{"formula": "Mg3ZrTi2N6", "sg": "No. 12", "xc": "optB88-vdW", "volume [Å³ per atom]": 10.6}
{"formula": "WZ aluminium arsenide", "measured": "AlAs (F-43m): volume = 22.67 Å³/atom (diffraction)", "xc": "PET-MAD-S 1.6 (machine-learned potential)", "volume [Å³ per atom]": 23.0}
{"formula": "Li3WO3F3", "sg": "No. 146", "xc": "PET-OMat-S+D3(BJ) (machine-learned potential)", "volume [Å³ per atom]": 10.4}
{"formula": "TaMoCoPt", "sg": "No. 47", "xc": "PET-OMat-S (machine-learned potential)", "volume [Å³ per atom]": 14.8}
{"formula": "InSn", "sg": "No. 123", "case": "+2% uniaxial deformation along [100]", "xc": "SevenNet-0 (machine-learned potential)", "volume [Å³ per atom]": 27.7}
{"formula": "ordered Sc2Hf0.5Ti0.5In3", "sg": "No. 139", "xc": "r²SCAN", "volume [Å³ per atom]": 21.6}
{"formula": "AuPd2In", "sg": "P4/mmm", "xc": "r²SCAN", "volume [Å³ per atom]": 16.7}
{"formula": "VRh", "sg": "No. 65", "case": "biaxially strained by +1.5% in the (100) plane", "measured": "unstrained VRh (P4/mmm): volume = 13.58 Å³/atom (diffraction)", "xc": "PBEsol", "volume [Å³ per atom]": 13.3}
{"formula": "ordered Ca0.5Sr0.5S0.5Te0.5", "sg": "No. 160", "xc": "r²SCAN", "volume [Å³ per atom]": 29.9}
{"formula": "lithium monosilicide", "sg": "No. 156", "measured": "LiSi (I41/a): volume = 15.70 Å³/atom (293 K, diffraction)", "xc": "rev-vdW-DF2", "volume [Å³ per atom]": 17.1}
{"formula": "NbPd", "sg": "No. 51", "xc": "SevenNet-0 (machine-learned potential)", "volume [Å³ per atom]": 16.6}
{"formula": "Ga3AlAsSb3", "sg": "Cm", "xc": "LDA", "volume [Å³ per atom]": 26.4}